Crystal, Space group, System, Functional, Remark, Result, measured
monoclinic NaOH, P21/m, "neutral H vacancy, 24-atom cell", r²SCAN, -, total spin moment per cell 1 μ_B; maximum atom-resolved spin moment 0.716 μ_B, -
CdPSe3, R-3, "2D sheet, 2-layer-thick film", r2SCAN+D3(BJ), -, energy of cleavage 0.29 J/m^2, -
PtPdNi2SiGe3, Pm, -, MACE-MPA-0 (machine-learned potential), -, G_VRH 47.99 GPa; Young's modulus (Voigt–Reuss–Hill average) 128.1 GPa; maximum phonon frequency at Γ (simulation cell) 310.8 1/cm; ΔE_mix vs. Pm PtPdNi2Ge4 and Pm PtPdNi2Si4 9.919 meV/atom, -
InGaAlP3, P3m1, -, PET-OMAD-S (machine-learned potential), without LO-TO splitting, highest Γ-point phonon frequency 429 1/cm, -
Ba2ZrTiO6, Pmm2, -, HSE06, -, computed maximum bandgap in the neighbourhood of the Fermi energy 3.952 eV; computed gap between the highest occupied and lowest unoccupied levels 3.952 eV, "Ba2ZrTiO6 (alloy, Pm-3m): band gap 3.3 eV (diffuse reflectance)"
Si2CGe, P3m1, -, GFN1-xTB (tight binding), -, mean density of states in a window of roughly ±0.4 eV centred on EF 0.081 states/eV per atom, -
Ge2Sc2Te5, P-3m1, "point defect H_i^{0}, 36-atom host supercell, chemical potentials taken from the elemental phases", LDA, doubtful: it includes the strain energy of another functional's geometry, defect formation energy 2.17 eV, -
SbVO4 (100) surface, I-4m2, 3.9-Å-thick slab, r²SCAN, -, EA 4.36 eV, -
rock-salt RbF (001) surface, Fm-3m, 11.5-Å-thick slab, PBEsol, -, surface energy σ 0.24 J/m^2, -
AuCu3-type ScIn3 (111) surface, Pm-3m, 7.7-Å-thick slab, WC, doubtful: it includes the strain energy of another functional's geometry, surface energy σ 0.80 J/m^2, -
MgHfB4, Pmmm, -, r²SCAN, -, mean density of states in a window of roughly ±0.4 eV centred on EF 0.200 states/eV per atom, -
ordered CsI0.5Br0.5, I4/mmm, "point defect V_Br^{0}, biaxially strained by -0.8% in the (001) plane, cell of 32 atoms", PBEsol, -, mean outward relaxation of the nearest neighbours around the defect 0.042 Å; maximum atomic displacement in the host lattice 0.042 Å, -
FePtSi2, P21, -, PET-OMat-S (machine-learned potential), without LO-TO splitting, highest Γ-point phonon frequency 377 1/cm, -
SnGe, F-43m, -, LDA, -, mean atomic volume 28.3 A^3/atom, -
IrInBi (110) surface, F-43m, 6.8-Å-thick slab, PBEsol, -, work function φ 4.36 eV, -
FeTa2O6, P42/mnm, "(100) surface, 9.6 Å film", HSE06, -, ionization potential (IP) 6.58 eV, -